1. C14 ScFe₂ (P6₃/mmc, hexagonal): HSE06+D3 atomic volume 14.9 A^3/atom; vs experiment: ScFe2 (Fd-3m): volume 14.53 Å³/atom (diffraction)
2. Li2In2GeSe6 (Cc): GGA-PBE atomic volume 27.3 A^3/atom; vs experiment: volume 25.68 Å³/atom (296 K, diffraction)
3. Tl₂Hg₃Se₄ (C2/c, monoclinic): HSE atomic volume 30.9 A^3/atom; vs experiment: volume 27.26 Å³/atom (293 K, diffraction)
4. eta-AuSn₄ (Ccce, orthorhombic): SCAN atomic volume 25.1 A^3/atom; vs experiment: AuSn4 (Aea2): volume 24.84 Å³/atom (diffraction)